DFT results

neodymium(III) sulfide [Pnma, No. 62] by r2SCAN (remark: 4f moments left out) → net moment 0.00 μB per atom
iron aluminum titanium oxide FeAlTiO5 [Cmc21, No. 36] by r2SCAN+U → net moment 0.00 μB per atom
calcium hafnium oxide Ca2Hf7O16 [R-3, No. 148], gap: HSE06, wavelength: 589, thickness: 500 by an independent-particle absorption spectrum (r2SCAN, shifted to HSE06's gap) → theoretical height of the onset of absorption above the band gap 0.23 eV, refractive index at 589 nm 2.04, birefringence at 589 nm 0.028
rock-salt lanthanum phosphide [Fm-3m, No. 225] by r2SCAN+rVV10 → volume 27.7 Å³ per atom [experiment: volume 27.34 Å³/atom (diffraction)]
ordered In0.75Al0.25P [I-42m, No. 121], carriers: holes by PBEsol, with HSE06's band energies → acoustic phonons' share of the holes' resistance, to the nearest 5% 15 %, holes' density-of-states mass on HSE06's bands 0.73 mₑ
niobium telluride Nb3Te2 [I4/mmm, No. 139] by r2SCAN+rVV10 → net moment 0.00 μB per atom
rubidium magnesium nickel fluoride RbMgNiF6 [Imma, No. 74] by r2SCAN+U → energy of formation -2.84 eV per atom
Y4ZrRh5 [P4/mmm] by r2SCAN with the coupling to phonons → Sommerfeld coefficient γ in r2SCAN, with any correction for spin-orbit coupling 14.85 mJ/(mol K²)